Al6NiCo3Ti2 (I4mm), pressure: 1.5 GPa by HSE06 -> calculated band gap 0.00 eV
Ca4CoCuAg2N2 (I4/mmm) by SevenNet-l3i5 (machine-learned potential) -> formation energy -0.42 eV/atom
SnHgCu2Te3Se (Cm) by PBEsol -> formation energy -0.14 eV/atom
LiHTe (Ama2) by PBE0 -> lowest optical phonon at the zone centre (negative if imaginary) 57.16 cm⁻¹
Rh2Pt (I4/mmm) by PBEsol -> lowest optical phonon at the zone centre (negative if imaginary) 125.7 cm⁻¹, resistivity from phonons at 300 K (in the basal plane) 6.048 μΩ cm, resistivity from phonons at 300 K (along c) 6.942 μΩ cm, electron-phonon coupling constant λ 0.401, electrons' mean free path at 300 K 6.283 nm
Al3V (Pm-3m), pressure: 12 GPa by HISS -> calculated band gap 0.00 eV [experimental value: Al3V (I4/mmm) at ambient pressure: band gap 0 eV (metallic, no gap)]
B19 AuTi, (001) biaxial strain, ε = +1.5% by EAM (force field) (remark: without LO-TO splitting) -> highest zone-center phonon 203 cm-1
LiRbS (P-6m2) by SCAN+rVV10 -> volume 24.5 Å³/atom [experimental value: LiRbS (P4/nmm): volume 23.67 Å³/atom (diffraction)]
Ti2P (P-62m) by HISS -> calculated band gap 0.00 eV
C5Sn3 (R3m) by AM05 -> density of states within about 0.2 eV of the Fermi level 0.147 states/eV per atom
In4S4TeSe (Imm2) by HSE06 (remark: doubtful) -> hole mass (harmonic mean over directions) 3.075 m_e
ordered GeS0.2Te0.8 (C2/m) by PBEsol -> bulk modulus 58 GPa
ordered Bi2AsTe0.5Se1.5 (Cm) by MACE-MPA-0 (machine-learned potential) -> formation energy -0.21 eV/atom
B3As2Sb (Imm2), (010) biaxial strain, ε = -2.4% by PBEsol -> lowest optical phonon at the zone centre (negative if imaginary) 139.3 cm⁻¹
Ba2RuTlO6 (Fm-3m) by optB88-vdW (remark: not the ground state) -> formation energy -2.09 eV/atom
CoFePt2 (I-4m2) by PBEsol (remark: not the ground state; without LO-TO splitting) -> highest zone-center phonon 221 cm-1